Ti-Ta-W compound TiTa2W (P4/mmm) | revTPSS | average volume per atom: 16.8 Å^3/atom
Na3BaCa2P2Sb (Amm2) | r²SCAN | average volume per atom: 26.5 Å^3/atom
Ag-Pd-Zn compound Ag2Pd3Zn (P4/mmm) | r²SCAN+rVV10 | average volume per atom: 15.1 Å^3/atom
Sc2NiSb (scandium nickel antimonide) (Amm2) | AM05 | average volume per atom: 19.5 Å^3/atom
Rh2CuZn3 (Cmmm) | r²SCAN | average volume per atom: 13.1 Å^3/atom
Ta-Nb compound Ta4Nb3 (I4/mmm) | PBEsol | average volume per atom: 17.6 Å^3/atom
SrGaTaS5 (strontium gallium tantalum sulfide) (C2/c) | TM (remark: doubtful: the cell isn't fully relaxed) | average volume per atom: 22.9 Å^3/atom
CoPdCu2N (cobalt palladium copper nitride) (P4/mmm) | OFR2 | average volume per atom: 11.1 Å^3/atom
Mo-Ag-Cu compound Mo2Ag2Cu (I4mm) | r²SCAN | average volume per atom: 15.2 Å^3/atom
Mg3GeC2N6 (C2/m) | PET-OMAD-S (machine-learned potential) | average volume per atom: 11.7 Å^3/atom
LiO (P-62m), at 6 GPa | AM05 | average volume per atom: 7.8 Å^3/atom [measured: LiO (P63/mmc) at ambient pressure: volume 8.37 Å³/atom (diffraction)]
KSrRhH6 (potassium strontium rhodium hydride) (F-43m), +2% biaxial strain in the (110) plane | r²SCAN+D3(BJ)-ATM | average volume per atom: 12.9 Å^3/atom
Li2SrSnTe4 (lithium strontium tin telluride) (I-42m) | r²SCAN | average volume per atom: 32.4 Å^3/atom
MgCd2HgTe4 (magnesium cadmium mercury telluride) (P-42m), at 3 GPa | LDA | average volume per atom: 31.6 Å^3/atom
Cu2HfP2 (P-3m1) | LDA | average volume per atom: 14.5 Å^3/atom
NbO (niobium oxide) (Pm-3m), at 2.5 GPa | r²SCAN+D3(BJ) | average volume per atom: 12.3 Å^3/atom [measured: NbO (Pm-3m) at ambient pressure: volume 12.44 Å³/atom (diffraction)]
Zn3In3As2PTe3 (Cm) | r²SCAN+SOC | average volume per atom: 28.1 Å^3/atom
W-Cr compound W3Cr (Pm-3n) | LAK | average volume per atom: 15.2 Å^3/atom
Zr-V compound ZrV2 (I4/mmm) | HSE06 | average volume per atom: 16.5 Å^3/atom [measured: ZrV2 (Fd-3m): volume 17.23 Å³/atom (diffraction)]
BaSb2Al2O7 (R32) | PET-OMat-S (machine-learned potential) | average volume per atom: 17.9 Å^3/atom
ordered Cd0.5Zn0.5Se (Cm) | HSE06 | average volume per atom: 25.9 Å^3/atom
TiMnPb (P63/mmc) | MS-PBEl (remark: doubtful) | average volume per atom: 18.8 Å^3/atom
ScIn2AlO6 (C2/m) | r²SCAN | average volume per atom: 11.0 Å^3/atom
Sc2Pt2Ni2ZnIn (P-4m2) | MACE-MPA-0 (machine-learned potential) | average volume per atom: 16.0 Å^3/atom
WTiC2 (tungsten titanium carbide) (P-6) | HSE06 | average volume per atom: 11.1 Å^3/atom
YMo2Si2C (P4/mmm) | r²SCAN | average volume per atom: 15.6 Å^3/atom
KClF (I4/mmm) | PET-MAD-S 1.6 (machine-learned potential) | average volume per atom: 21.9 Å^3/atom
Heusler TiRu2Ga (Fm-3m) | TM | average volume per atom: 13.9 Å^3/atom
Mg3ZnSe4 (I-42m) | MS-B86bl | average volume per atom: 26.1 Å^3/atom
Lu3ScB8 (lutetium scandium boride) (P6/mmm), -1% biaxial strain in the (11-20) plane | MACE-MPA-0 (machine-learned potential) | average volume per atom: 10.7 Å^3/atom
Rb-Li-Bi compound Rb2LiBi (Cmcm) | r²SCAN+SOC | average volume per atom: 41.6 Å^3/atom
SnGe2SiO8 (P-4) | r²SCAN | average volume per atom: 16.8 Å^3/atom